According to HSE06, rhombohedral CaSnN2 (space group R-3m) has a calculated energy gap of 2.8 eV. As measured, CaSnN2 (R-3m) has a band gap of 2.3 eV (UV-vis diffuse reflectance).
At the r2SCAN level, TaMo3 (space group P4/nmm) shows a density ρ of 12.04 g cm⁻³, an energy above the lowest-energy combination of other phases of -1 meV per atom, a cohesive energy E_c of 6.35 eV/atom and a Fermi-level density of states of 0.36 per eV per atom.
According to r2SCAN+rVV10, the (011) face of monoclinic As4S5 (space group P21/m) has a surface energy per unit area of 0.2 J/m^2.
At the r2SCAN level, ZrCuSiAs-type LaMnAsO (space group P4/nmm) shows an average volume per atom of 19 Å^3/atom.
At the r2SCAN+rVV10 level, Sr4AlNbO8 (space group P21/c) shows a bulk modulus B of 102 GPa.
At the PBEsol level, hexagonal Tb2Ni6GaAl9 (space group P6/mmm) (remark: 4f levels left out) shows a calculated energy gap of 0.0 eV.
According to G0W0@r2SCAN, with spin-orbit coupling where it matters, at 300 K, Mg2InSbTe2 (space group P3m1) (start: r²SCAN, carriers: holes) has a p-type DOS effective mass m_d* at the G₀W₀ level of 0.52 m₀.
According to Boltzmann transport at a constant relaxation time (r2SCAN's bands fitted to HSE06's, with spin-orbit coupling), rhombohedral Bi2CdTe4 (space group R-3m) (temperature: 600, bands: hse06, doping: 19) has a S (n_e = 10¹⁹ cm⁻³, T = 600 K, constant τ) of -177 μV K⁻¹, a conductivity effective mass m*_c for 10¹⁹ cm⁻³ n-type doping at 600 K of 0.20 m₀, a complexity factor at 600 K under 10¹⁹ cm⁻³ electron doping of 1.0, a power factor S²σ at optimal electron doping at 600 K for a relaxation time of 10 fs of 21.3 μW/(cm K²), a (S²σ)_max for electron doping along the highest-PF axis (CRTA, τ = 10 fs, T = 600 K) of 24.3 μW/(cm K²) and a thermoelectric power factor (PF) anisotropy ratio, best/worst axis, with electron doping optimized for the best axis (T = 600 K) of 1.0.